Computed values

PBEsol run on A15 AlMo₃(210) (Pm3̄n, #223) finished: γ_surf = 3.1 J m-2
r²SCAN run on rhombohedral BeZnTe₂ (R3m, #160) finished: magnetic moment = 0.0 Bohr magnetons per atom
HSE06 run on trigonal PtYSbO₆ (P3̄1c, #163) finished: calculated energy band gap = 4.2 eV
r²SCAN run on hexagonal Ta₃CsSe₆ (P6̄2m, #189) finished: density ρ = 6.50 g cm⁻³, ΔE vs. competing phases = -27 meV atom⁻¹, atomisation energy per atom = 5.08 eV per atom, electronic DOS g(EF) = 0.51 per eV per atom
r²SCAN run on La2Ti2O7 (P21) finished: density ρ = 5.76 g cm⁻³, ΔE vs. competing phases = -27 meV atom⁻¹, atomisation energy per atom = 7.01 eV per atom [measured: density 5.6 g/cm³]
r²SCAN run on Hf5NbC6 (P-3m1) finished: shear modulus G = 202 GPa, elastic modulus (E) = 480 GPa
r²SCAN run on MnRh3IrGa3 (Fd-3m) finished: site magnetic moment (max.) = 3.91 Bohr magnetons, magnetisation μ0M = 0.49 T, abs(P(EF)) = 10 %, magnetic energy difference ΔE = E_other − EFM (lowest-energy other order) = 40 meV per magnetic atom
the study of a defect in HSE06 (with r2SCAN+rVV10's lattice and size correction) run on orthorhombic magnesium gallium selenide (MgGa₂Se₄) (Pnnm, #58), V_Se finished: HSE06 donor charge transition level below the conduction band minimum = 1.51 eV, depth of the deepest anion vacancy level from the nearest band edge (HSE06) = 0.80 eV
r²SCAN run on hexagonal Be₂Pt₃Nd (P6/mmm, #191) finished: atomic volume = 15 Å³ per atom
G₀W₀@r2SCAN run on orthorhombic RaFrSiPN₄ (Cmc2₁, #36) finished: calculated Eg^G₀W₀ = 3.86 eV
r²SCAN run on orthorhombic GaCoMn₂ (Imm2, #44) finished: shear modulus G = 78 GPa, elastic modulus (E) = 190 GPa
r2SCAN+rVV10 run on monoclinic ZrSc₅N₄(101) (P2/m, #10) finished: γ_surf = 1.6 J m-2
r2SCAN+U run on MnTiO4 (P21/m) (remark: the magnetic order is undecided) finished: magnetic moment = 0.0 Bohr magnetons per atom
G₀W₀@r2SCAN run on 51R-silicon carbide (R3m, #160) finished: minimum vertical band gap from one-shot GW with spin-orbit coupling = 4.54 eV, calculated ΔEg (direct minus fundamental, SOC-corrected G0W0) = 1.24 eV
r2SCAN+rVV10 run on tetragonal CdCa₃Se₄ (I4/mmm, #139) finished: density ρ = 4.55 g cm⁻³, ΔE vs. competing phases = 36 meV atom⁻¹, atomisation energy per atom = 4.25 eV per atom
r2SCAN+rVV10 run on Li3PoF (Pm-3m) finished: bulk elastic modulus = 40 GPa
r²SCAN run on MnCu3As2 (Pmma) finished: density ρ = 7.10 g cm⁻³, atomisation energy per atom = 3.42 eV per atom, electronic DOS g(EF) = 0.283 per eV per atom
HSE06 run on CsTiTaO5 (Pnma) finished: E_form = -2.9 eV per atom
r²SCAN run on rhombohedral TaTi₂Ge₂C₂ (R3̄m, #166) finished: shear modulus G = 102 GPa, elastic modulus (E) = 256 GPa
r²SCAN run on rhombohedral Hf₃Sc₂C₄N (R3̄m, #166) finished: density ρ = 9.25 g cm⁻³, atomisation energy per atom = 7.39 eV per atom, electronic DOS g(EF) = 0.267 per eV per atom
r²SCAN run on orthorhombic Ni₄ScSi (Cccm, #66) finished: atomic volume = 13 Å³ per atom
r²SCAN run on tetragonal InNbSi (P4/nmm, #129) finished: atomic volume = 19 Å³ per atom
r²SCAN run on cubic AgPd₁₂Na₃ (Im3̄m, #229) finished: shear modulus G = 36 GPa, elastic modulus (E) = 99 GPa
r²SCAN run on cubic GaAgY₂(331) (Fm3̄m, #225) finished: work function φ = 3.3 eV
r2SCAN+rVV10 run on orthorhombic LaPS (Pnma, #62) finished: magnetic moment = 0.0 Bohr magnetons per atom
HSE06 run on orthorhombic Hf₄Ca₃SrO₁₂ (Pmc2₁, #26) finished: calculated energy band gap = 6.1 eV
r²SCAN run on orthorhombic copper pyrovanadate (Cu₂V₂O₇) (Fdd2, #43) finished: bulk elastic modulus = 81 GPa [measured: Cu2V2O7 (phase not stated): bulk modulus 64 GPa]
a fit to the RPA's screening (on r2SCAN's bands) run on tetrarooseveltite (bismuth arsenate) finished: screening parameter = 1.37 Å⁻¹
r2SCAN+rVV10 run on BiCuS2 (Pnma) finished: atomic volume = 22 Å³ per atom [measured: volume 21.81 Å³/atom (diffraction)]
r²SCAN run on tetragonal Al₆MgSiAs₈(103) (P4̄2₁m, #113) finished: γ_surf = 1.0 J m-2
r²SCAN run on monoclinic Ti₆O₁₁ (C2/m, #12), face: (0 0 1) finished: Wulff-shape surface energy Σγ_hkl A_hkl/ΣA_hkl = 0.87 J m-2, Wulff area fraction of the main facet family = 34 %, flatness of the minimum-surface-energy crystal shape = 1.06, elongation of the Wulff shape = 1.25, sphericity Ψ of the equilibrium particle shape = 0.88, energy of formation of a 5 nm nanocrystal = -3.190 eV per atom
r²SCAN run on orthorhombic Rb₂NO₂Br (Pbca, #61) finished: EST (hole) = 1.48 eV, separation between the STH level and the top of the valence band = 3.06 eV